Computed values

With rev-vdW-DF2, we obtain for W2SSe3 (Pmm2) a relative energy E_rel (reference: Pmn21 ordering) of 0.431 meV per atom. Calculations on In3PAs2 (I-4m2) with LAK yield a hole eff. mass (directional harmonic avg.) of 0.104 m0. With DFT (PBEsol), we obtain for Cu6SeO5 (Cm) a D(E) averaged from about 0.4 eV below to about 0.4 eV above E_F of 0.758 states/eV per atom. Calculations on ZrHfGe2O8 (I-4) (-0.8% biaxial strain in the (001) plane) with DFT (PBE) yield an average electron effective mass of 0.77 m0. Calculations on AlGaN2 (P4/mmm) (+1.6% biaxial strain in the (001) plane) with SCAN yield a strain energy per atom of 5.984 meV per atom and a ⟨σ_∥⟩ (tension positive) of 7.008 GPa. Calculations on Hg5Se2Te3 (R3m) with DFT (PBE) yield an E_form of -0.24 eV/atom. With DFT (PBE), we obtain for CoMgGe2N4 (Cm) a volume per atom of 13.5 Å³ per atom. With PET-OMat-S (machine-learned potential), we obtain for SnPt2Cr2Sb (R3m) (remark: not the ground state; without LO-TO splitting) a maximum zone-center phonon frequency (no LO-TO splitting) of 178 cm⁻¹. With PET-OMat-S (machine-learned potential), we obtain for AlNi2Mo (Fm-3m) a Voigt–Reuss–Hill shear modulus of 28.79 GPa, an E_VRH of 82.25 GPa, an elastic stiffness constant C11 of 194.3 GPa, an elastic stiffness constant C12 of 190.0 GPa, an elastic stiffness constant C44 of 85.93 GPa and a Poisson's ratio ν_H in the Hill approximation of 0.428. With DFT (PBEsol), we obtain for NbTa5N6 (R3) (at 12 GPa) a D(E) averaged from about 0.4 eV below to about 0.4 eV above E_F of 0.241 states/eV per atom. With DFT (PBE), we obtain for Sc2SrB2O7 (R32) (on the lattice of BaSc2B2O7) an average electron effective mass of 0.63 m0. With DFT (PBE), we obtain for Ba2SrTi3O9 (Amm2) an average electron effective mass of 0.65 m0. Calculations on fluorite-type Sn2Pt with DFT (PBEsol) yield a ρ_calc of 10.70 g/cc, a nearest-neighbor distance averaged over all atoms of 2.793 angstrom, a cell parameter a of 6.450 angstrom and a ⟨d_NN⟩ (Sn site, 4-fold coordination) of 2.793 angstrom. In the lab, Sn2Pt (Fm-3m) shows a = 6.425 Å (fluorite type). With TPSS, we obtain for MnCdSSe (P3m1) (spins ferromagnetic) a magnetization M of 1.25 μB/atom. With optB88-vdW, we obtain for Ir an elastic stiffness constant C44 of 246.9 GPa. In the lab, Ir (Fm-3m) shows a C44 of 270 GPa (0 K). With PET-OMAD-S+D3(BJ) (machine-learned potential), we obtain for AlGa3P2As2 (Pm) (+1.6% biaxial strain in the (001) plane) a volume per atom of 21.3 Å³ per atom.